Calculated properties

Ni0.875Mg0.125TiO3 in R-3, no. 148, randomly substituted solid solution | r²SCAN+U | heat of formation -2.58 eV/atom
PbSeS (S fraction 0.111) in Fm-3m, no. 225, randomly substituted solid solution | r²SCAN+rVV10 | heat of formation -0.67 eV/atom
orthorhombic Ta3N5 in Cmcm, no. 63 | r2SCAN | heat of formation -1.27 eV/atom; vs experiment: formation enthalpy = -849.8 kJ/mol (powder, high-temperature oxide melt drop solution calorimetry)
Zn0.25Mg0.75V2O4 in I41/a, no. 88, randomly substituted solid solution | r²SCAN+U | heat of formation -2.61 eV/atom
hexagonal Ir2MgBa3O9 in P63/mmc, no. 194 | r2SCAN | heat of formation -2.15 eV/atom
InAl11O17 in P63/mmc | r2SCAN | heat of formation -3.15 eV/atom
Ba2YGaTe5 in Cmc21 | r²SCAN+rVV10 | heat of formation -1.55 eV/atom
tetragonal InCuTe2 in I-42d, no. 122 | r²SCAN+rVV10 | heat of formation -0.33 eV/atom; vs experiment: formation enthalpy = -107.1 kJ/mol
ScCu5Zn2 in P4/mmm | r2SCAN | heat of formation -0.10 eV/atom
monoclinic RhSr6N in C2/m, no. 12 | r²SCAN+rVV10 | heat of formation -0.29 eV/atom
Hf0.875V0.125O2 in P21/c, no. 14, randomly substituted solid solution | r2SCAN | heat of formation -3.62 eV/atom
trigonal AcH2Br in P-3m1, no. 164 | r²SCAN+rVV10 | heat of formation -1.28 eV/atom
GaSb0.978N0.022 in F-43m, no. 216, randomly substituted solid solution | r²SCAN+rVV10 | heat of formation -0.19 eV/atom
tetragonal U2SbN2 in I4/mmm, no. 139 | r2SCAN | heat of formation -1.49 eV/atom
InAsSb (Sb fraction 0.244) in F-43m, no. 216, randomly substituted solid solution | r²SCAN+rVV10 | heat of formation -0.31 eV/atom
tetragonal Ti3Te in I-4, no. 82 | r2SCAN | heat of formation -0.42 eV/atom
RhAl0.5Mn0.5 in Pm-3m, random alloy | r2SCAN | heat of formation -0.83 eV/atom
Mg0.754Zn0.246O in Fm-3m, random alloy | r2SCAN | heat of formation -2.62 eV/atom
Ca0.5Y0.5VO3 in Pnma, random alloy | r²SCAN+U | heat of formation -3.12 eV/atom
lecontite (NH4NaSO4·2H2O) | r²SCAN+rVV10 | heat of formation -1.20 eV/atom
Nb3SBr4Cl3 in P3m1 | r²SCAN+rVV10 | heat of formation -1.40 eV/atom
In0.5Ga0.5Se in P63/mmc, random alloy | r²SCAN+rVV10 | heat of formation -0.65 eV/atom
Sc0.25In0.75NbO4 in P2/c, random alloy | r2SCAN | heat of formation -2.72 eV/atom
monoclinic In5Bi3S12 in C2/m, no. 12 | r2SCAN | heat of formation -0.63 eV/atom